First-principles data

crystal & symmetry & system & observed & functional & remark & atomic volume [A^3/atom] \\
\hline
Ta$_3$SiC & Cmcm & - & - & DFT (r2SCAN) & - & 14.2 \\
Co$_4$MnVS$_8$ & R3m & - & - & PET-OMat-S (machine-learned potential) & - & 15.0 \\
Fe$_4$Pt & I4/m & - & - & PET-OMat-S (machine-learned potential) & - & 12.6 \\
Pd7Ge & Fm-3m & -1.2% biaxial strain in the (001) plane & - & optPBE-vdW & - & 15.3 \\
CsCl-type YAs & Pm-3m & - & YAs (Fm-3m): volume 24.21 Å³/atom (diffraction) & DFT (r2SCAN) & - & 22.8 \\
HfSi & Cmmm & - & HfSi (Pnma): volume 16.97 Å³/atom (diffraction) & DFT (r2SCAN) & - & 17.5 \\
U$_2$TlSe$_6$ & Immm & +2.4% biaxial strain in the (001) plane & unstrained U2TlSe6 (Immm): volume 26.97 Å³/atom (100 K, diffraction) & CHGNet 0.3.0 (machine-learned potential) & doubtful: it relaxed to a cell whose proportions differ from the given one's by over 8% & 27.8 \\
CoSc$_2$O & R$\bar{3}$m & -3% uniaxial strain along [0001] & - & SOGGA & - & 13.0 \\
NbPd$_2$ & Immm & - & - & DFT-PBEsol & - & 15.3 \\
natrochalcite-type RbH$_3$Cu$_2$S$_2$O$_{10}$ & - & - & - & DFT-PBEsol & not the ground state & 11.0 \\
MoAs$_2$ (molybdenum diarsenide) & C2/m & - & MoAs2 (C2): volume 16.77 Å³/atom (diffraction) & DFT-PBEsol & - & 16.6 \\
rock-salt germanium monosulfide & - & at 2 GPa & GeS (Pnma) at ambient pressure: volume 20.54 Å³/atom (diffraction) & vdW-DF & - & 21.4 \\
Ag$_2$Zn$_3$Tl$_3$ & R32 & - & - & OFR2 & - & 20.2 \\
B$_6$As$_5$Sb & Cm & -1% biaxial strain in the (001) plane & - & GFN1-xTB (tight binding) & - & 13.4 \\
GeAs$_2$ (germanium diarsenide) & Pa$\bar{3}$ & - & - & DFT-PBEsol & - & 20.4 \\
FePt$_2$Ga & P4/mmm & - & - & DFT (r2SCAN) & - & 14.3 \\